DFT-r2SCAN gives CoIn₂Ga₆ (Fm3̄m) a cell volume per atom of 18.6 A^3/atom.
When CaAl2O4 (P21/c) is measured, the volume is 12.73 Å³/atom (diffraction). r2SCAN0 predicts that calcium ferrite-type CaAl2O4 (Pnma) has a cell volume per atom of 9.2 A^3/atom.